First-principles data

r2SCAN gives the gallium aluminum oxide GaAl3O6 (Pc, monoclinic) an elastic shear modulus of 147 GPa and a tensile modulus of 368 GPa.
r2SCAN+rVV10 gives Ba12Ga3AlTe2O24 (Pm, monoclinic) an elastic shear modulus of 41 GPa and a tensile modulus of 108 GPa.
r2SCAN predicts that RbBa7Sc4Nb4O24 (P-4m2, tetragonal) has an elastic shear modulus of 95 GPa and a tensile modulus of 237 GPa.
r2SCAN predicts that the yttrium niobium carbide YNb2C3 (C2/m, monoclinic) has an elastic shear modulus of 173 GPa and a tensile modulus of 418 GPa.
r2SCAN predicts that BaSrCa5Bi2SiO6 (Cmcm) has an elastic shear modulus of 33 GPa and a tensile modulus of 82 GPa.
r2SCAN gives Tc5Ge3 (I4/mcm) an elastic shear modulus of 77 GPa and a tensile modulus of 211 GPa.
r2SCAN predicts that Lu3CuSiSe7 (P63) has an elastic shear modulus of 28 GPa and a tensile modulus of 72 GPa.
r2SCAN+rVV10 gives the yttrium aluminum oxide Y3AlO6 (Cmc2_1, orthorhombic) an elastic shear modulus of 72 GPa and a tensile modulus of 188 GPa.
r2SCAN gives the scandium zirconium carbide Sc3ZrC2 (R-3m, rhombohedral) an elastic shear modulus of 61 GPa and a tensile modulus of 152 GPa.
r2SCAN predicts that Mg2S2Br3 (P-1, triclinic) has an elastic shear modulus of 6 GPa and a tensile modulus of 15 GPa.
r2SCAN predicts that the zirconium indium carbide Zr3In2C2 (P-3m1, trigonal) has an elastic shear modulus of 52.4 GPa and a tensile modulus of 137 GPa.
Experimentally, ZnS (P63mc) has a shear modulus of 33.3 GPa (single crystal) and a Young's modulus of 87.3 GPa (single crystal). r2SCAN+rVV10 gives wurtzite ZnS (P6_3mc, hexagonal) an elastic shear modulus of 35 GPa and a tensile modulus of 91 GPa.